Simulation summary

WSeTe, free-standing 2D crystal by RPBE (remark: doubtful) -> ionization potential (IP) 4.49 eV
ZnMg$_3$O$_4$ (Pm-3m) by GGA-PBE -> CBM effective mass 0.26 m_0
AgRb$_2$PO$_4$ (P2$_1$/m), external pressure of 9 GPa by PBE0@PBE -> calculated E$_g$^dir 5.292 eV
FeB-type TiSi (Pnma) by GGA-PBEsol -> density of electronic states g(E) within roughly 0.2 eV on either side of the Fermi level 0.311 states/eV per atom
defect chalcopyrite Ga$_2$HgS$_4$ (I-4), (001) in-plane biaxial strain of +0.5% by GGA-PBEsol -> strain perpendicular to the (001) plane -0.568 %
Ag6GaSb (Pmm2) by r²SCAN (remark: doubtful: it includes the strain energy of another functional's geometry) -> formation energy from the elements 0.04 eV atom⁻¹
SnPb$_4$S$_2$Te$_3$ (C2/m) by PET-OMat-S (machine-learned potential) -> volume per atom 31.6 Å³/atom
GaSe, sheet by HSE06@PBE -> ionization potential (IP) 6.28 eV
CuSbTeSe (R3m) by GGA-PBEsol -> formation energy from the elements -0.06 eV atom⁻¹
VWO$_4$ (Cmmm) by PET-OMat-S (machine-learned potential) (remark: doubtful: it relaxed to a cell whose proportions differ from the given one's by over 8%; without LO-TO splitting) -> highest-frequency Γ mode without LO–TO splitting 822 cm⁻¹
Sn$_2$GeSi (P3m1) by GGA-PBE -> volume per atom 28.8 Å³/atom
V$_2$Sc$_3$Si$_3$ (P6$_3$/mcm) by GGA-PBE -> volume per atom 16.4 Å³/atom
cubic ZrN by LAK -> total DOS at the Fermi energy 0.311 states/eV per atom, average Fermi velocity 10.87 10⁵ m/s
TaErO$_4$ (I-4m2) by GGA-PBE -> volume per atom 14.9 Å³/atom; vs experiment: TaErO4 (P2/c): volume 12.17 Å³/atom (diffraction)
NaInO (F-43m) by GGA-PBEsol (remark: doubtful) -> density of electronic states g(E) within roughly 0.2 eV on either side of the Fermi level 0.143 states/eV per atom
SnO$_2$ (P6$_3$mc) by CHGNet 0.3.0+D3(BJ) (machine-learned potential) -> volume per atom 13.3 Å³/atom; vs experiment: SnO2 (P42/mnm): volume 11.97 Å³/atom (diffraction)
BiTl$_3$F$_6$ (Fm-3m), external pressure of 0.5 GPa by LDA -> calculated E$_g$^dir 2.472 eV
NaHZr$_2$O$_5$ (Cm) by r²SCAN (remark: doubtful: it includes the strain energy of another functional's geometry) -> formation energy from the elements -2.84 eV atom⁻¹
CrAgSeTe (R3m), (0001) in-plane biaxial strain of -3% by r²SCAN -> magnetic moment 0.75 μB/atom
Nb8N5 (P4/mmm) by GGA-PBEsol -> density of electronic states g(E) within roughly 0.4 eV on either side of the Fermi level 0.564 states/eV per atom
SnTiSe$_4$ (P2/m) by PBE+D3(BJ) -> total DOS at the Fermi energy 0.290 states/eV per atom, Voigt–Reuss–Hill shear modulus 17.81 GPa, modulus of elasticity (Hill average) 46.26 GPa
Al$_2$GaInP$_4$ (P3m1), (0001) plane strained biaxially by +3%, remaining dimensions unchanged by GFN1-xTB (tight binding) -> strain energy per atom 19.52 meV atom⁻¹, average in-plane normal stress (+ tensile, − compressive) 4.253 GPa
Sn$_2$ZnMgO$_6$ (R3) by PBE+D3(BJ) (remark: doubtful: it includes the strain energy of another functional's geometry) -> formation energy from the elements -1.81 eV atom⁻¹
Ga$_2$ScYN$_4$ (R-3m) by GGA-PBEsol (remark: without LO-TO splitting) -> highest-frequency Γ mode without LO–TO splitting 627 cm⁻¹